Computed values

With rev-vdW-DF2, we obtain for half-Heusler HfCoSb a rigidity modulus μ of the isotropic aggregate of 84.1 GPa, a polycrystalline Young's modulus E of 212 GPa, a ν (polycrystalline) of 0.261, a second-order elastic constant C$_{11}$ of 284 GPa, a second-order elastic constant C$_{12}$ of 80.2 GPa and a second-order elastic constant C$_{13}$ of 80.2 GPa. Experimentally, it has a Young's modulus of 192 GPa (sound velocities).

Calculations on normal spinel zinc ferrite with PBE+D3 yield a rigidity modulus μ of the isotropic aggregate of 57.0 GPa, a polycrystalline Young's modulus E of 153 GPa, a ν (polycrystalline) of 0.341, a second-order elastic constant C$_{11}$ of 210 GPa, a second-order elastic constant C$_{12}$ of 135 GPa and a second-order elastic constant C$_{13}$ of 135 GPa. Experiment gives it a shear modulus of 62.5 GPa (single crystal, Hill average of ultrasonic elastic constants of Watanabe et al.), a C11 of 250.5 GPa (ultrasonic phase comparison) and a C12 of 148.4 GPa (ultrasonic phase comparison).

Calculations on gamma-nickel orthosilicate with GGA-PBEsol yield a rigidity modulus μ of the isotropic aggregate of 91.1 GPa, a polycrystalline Young's modulus E of 240 GPa, a ν (polycrystalline) of 0.319, a second-order elastic constant C$_{11}$ of 356 GPa, a second-order elastic constant C$_{12}$ of 154 GPa and a second-order elastic constant C$_{13}$ of 154 GPa. As measured, it has a shear modulus of 106 GPa (spinel, single crystal, 298 K), a C11 of 366 GPa (single crystal, 293 K, Brillouin spectroscopy) and a C12 of 155 GPa (single crystal, 293 K, Brillouin spectroscopy). As measured, Ni2SiO4 (olivine, Pnma) has a Poisson's ratio of 0.29 (single crystal, 298 K, Hill average of single-crystal constants, Brillouin scattering).

Calculations on rock-salt TiC (Fm-3m) with MS2 yield a rigidity modulus μ of the isotropic aggregate of 197 GPa, a polycrystalline Young's modulus E of 475 GPa, a ν (polycrystalline) of 0.203, a second-order elastic constant C$_{11}$ of 560 GPa, a second-order elastic constant C$_{12}$ of 120 GPa and a second-order elastic constant C$_{13}$ of 120 GPa. Measurements on it find a shear modulus of 186 GPa (single crystal, 298 K, carbon-deficient, C/Ti 0.91), a Young's modulus of 451 GPa (fcc), a Poisson's ratio of 0.19 (ceramic, 298 K, hot-pressed, pulse echo overlap), a C11 of 524.5 GPa (single crystal, 298 K) and a C12 of 113 GPa.

Calculations on chalcopyrite-type zinc silicon phosphide with SCAN yield a rigidity modulus μ of the isotropic aggregate of 61.3 GPa, a polycrystalline Young's modulus E of 152 GPa, a ν (polycrystalline) of 0.237, a second-order elastic constant C$_{11}$ of 153 GPa, a second-order elastic constant C$_{12}$ of 63.6 GPa and a second-order elastic constant C$_{13}$ of 69.7 GPa.

Calculations on sphalerite (zinc sulphide) with r²SCAN0 yield a rigidity modulus μ of the isotropic aggregate of 36.2 GPa, a polycrystalline Young's modulus E of 94.6 GPa, a ν (polycrystalline) of 0.305, a second-order elastic constant C$_{11}$ of 110 GPa, a second-order elastic constant C$_{12}$ of 66.4 GPa and a second-order elastic constant C$_{13}$ of 66.4 GPa. As measured, it has a shear modulus of 31.5 GPa (cubic), a Young's modulus of 75 GPa (zincblende), a Poisson's ratio of 0.29 (sphalerite, CVD material), a C11 of 107.9 GPa (cubic, single crystal, 298 K) and a C12 of 65 GPa (cubic, single crystal).

With r²SCAN+rVV10, we obtain for alpha-Sr3(PO4)2 (R-3m) a rigidity modulus μ of the isotropic aggregate of 54.2 GPa, a polycrystalline Young's modulus E of 138 GPa, a ν (polycrystalline) of 0.276, a second-order elastic constant C$_{11}$ of 169 GPa, a second-order elastic constant C$_{12}$ of 67.5 GPa and a second-order elastic constant C$_{13}$ of 59.2 GPa.

Calculations on K2Ca(CO3)2 (R-3m) with BLYP yield a rigidity modulus μ of the isotropic aggregate of 19.7 GPa, a polycrystalline Young's modulus E of 50.1 GPa, a ν (polycrystalline) of 0.275, a second-order elastic constant C$_{11}$ of 102 GPa, a second-order elastic constant C$_{12}$ of 29.5 GPa and a second-order elastic constant C$_{13}$ of 17.4 GPa.

With optB88-vdW, we obtain for stibnite (antimony sulfide) a rigidity modulus μ of the isotropic aggregate of 15.1 GPa, a polycrystalline Young's modulus E of 38.5 GPa, a ν (polycrystalline) of 0.278, a second-order elastic constant C$_{11}$ of 32.1 GPa, a second-order elastic constant C$_{12}$ of 17.4 GPa and a second-order elastic constant C$_{13}$ of 15.1 GPa.

Calculations on HoMnO3 (P63cm) with LAK yield a rigidity modulus μ of the isotropic aggregate of 78.6 GPa, a polycrystalline Young's modulus E of 204 GPa, a ν (polycrystalline) of 0.297, a second-order elastic constant C$_{11}$ of 233 GPa, a second-order elastic constant C$_{12}$ of 112 GPa and a second-order elastic constant C$_{13}$ of 128 GPa.

Calculations on elpasolite cesium silver bismuth chloride with revPBE yield a rigidity modulus μ of the isotropic aggregate of 4.26 GPa, a polycrystalline Young's modulus E of 11.8 GPa, a ν (polycrystalline) of 0.384, a second-order elastic constant C$_{11}$ of 19.5 GPa, a second-order elastic constant C$_{12}$ of 15.6 GPa and a second-order elastic constant C$_{13}$ of 15.6 GPa. Experimentally, it has a C11 of 42.8 GPa (single crystal, 293 K, Brillouin light scattering) and a C12 of 21.2 GPa (single crystal, 293 K, Brillouin light scattering).

With optB86b-vdW, we obtain for A15 V3Si (Pm-3n) a rigidity modulus μ of the isotropic aggregate of 46.5 GPa, a polycrystalline Young's modulus E of 130 GPa, a ν (polycrystalline) of 0.394, a second-order elastic constant C$_{11}$ of 239 GPa, a second-order elastic constant C$_{12}$ of 186 GPa and a second-order elastic constant C$_{13}$ of 186 GPa. Measurements on V3Si (Pm-3n) find a Young's modulus of 213 GPa (ultrasonic), a Poisson's ratio of 0.298, a C11 of 287.3 GPa (A15, single crystal, 298 K) and a C12 of 120.9 GPa (A15, single crystal, 298 K).

Calculations on cubic Mg$_3$Al$_2$Si$_3$O$_{12}$ (Ia$\bar{3}$d, No. 230) with r²SCANh yield a rigidity modulus μ of the isotropic aggregate of 95.8 GPa, a polycrystalline Young's modulus E of 244 GPa, a ν (polycrystalline) of 0.273, a second-order elastic constant C$_{11}$ of 308 GPa, a second-order elastic constant C$_{12}$ of 114 GPa and a second-order elastic constant C$_{13}$ of 114 GPa. As measured, it has a shear modulus of 90 GPa (garnet, 298 K), a Poisson's ratio of 0.28 (pyrope garnet), a C11 of 296 GPa (pyrope, single crystal, 298 K, adiabatic) and a C12 of 111 GPa (pyrope, single crystal, 298 K, adiabatic).

Calculations on Ti$_2$InC MAX phase with PBE0 yield a rigidity modulus μ of the isotropic aggregate of 113 GPa, a polycrystalline Young's modulus E of 269 GPa, a ν (polycrystalline) of 0.192, a second-order elastic constant C$_{11}$ of 324 GPa, a second-order elastic constant C$_{12}$ of 78.6 GPa and a second-order elastic constant C$_{13}$ of 56.5 GPa.

With GGA-PBE, we obtain for rock-salt europium monoxide a rigidity modulus μ of the isotropic aggregate of 62.8 GPa, a polycrystalline Young's modulus E of 155 GPa, a ν (polycrystalline) of 0.233, a second-order elastic constant C$_{11}$ of 196 GPa, a second-order elastic constant C$_{12}$ of 46.6 GPa and a second-order elastic constant C$_{13}$ of 46.6 GPa. When it is measured, the C11 is 190 GPa (ultrasonic velocity) and the C12 is 42.5 GPa (single crystal, 78 K, ultrasonic velocities).

With vdW-DF2, we obtain for NaI (Fm-3m) a rigidity modulus μ of the isotropic aggregate of 9.18 GPa, a polycrystalline Young's modulus E of 23.2 GPa, a ν (polycrystalline) of 0.265, a second-order elastic constant C$_{11}$ of 31.7 GPa, a second-order elastic constant C$_{12}$ of 8.8 GPa and a second-order elastic constant C$_{13}$ of 8.8 GPa. Experimentally, NaI (Fm-3m) has a shear modulus of 8.59 GPa, a Young's modulus of 22 GPa, a Poisson's ratio of 0.27 (polycrystal, 298 K), a C11 of 30.25 GPa and a C12 of 9.12 GPa (300 K).